crystal; symmetry; observed; method; remark; result
Sc2Ag2SSe3; No. 5; -; HISS; -; electron effective mass m* 0.80 m0
SnS2; Fd-3m; SnS2 (P-3m1): highest zone-centre phonon = 339 cm⁻¹ (single crystal, room-temperature far-infrared reflectivity); DFT (r2SCAN); without LO-TO splitting; ω_max(Γ) 322 1/cm